DFT results

Calculations on Lu3AlO6 (Cm) with MACE-MPA-0 (machine-learned potential) yield a Voigt–Reuss–Hill shear modulus of 48.85 GPa, a polycrystalline Young's modulus (Hill) of 120.2 GPa, a maximum phonon frequency at Γ (simulation cell) of 733.1 cm-1, a Poisson's ratio νH in the Hill approximation of 0.231, an isotropic aggregate VP of 4.189 km/s and a vt (polycrystal) of 2.479 km/s.

With PBE+D3(BJ), we obtain for ordered Sn0.5Ge0.5Se2 (C2/m) an average volume per atom of 23.9 Å3/atom.

With PBEsol, we obtain for an O_i^{×} center in B3 aluminum antimonide (periodic cell with 54 atoms) a calculated widest band gap in the vicinity of the Fermi level of 1.081 eV and a calculated gap between the highest occupied and lowest unoccupied levels of 1.081 eV. Experimentally, undoped AlSb (F-43m) has a band gap of 1.6 eV.

Calculations on the (11-20) facet of BrCl2Na3 (P-6m2) (4.0 Å thick film) with PBEsol+D3 yield an electron affinity χ of 1.43 eV.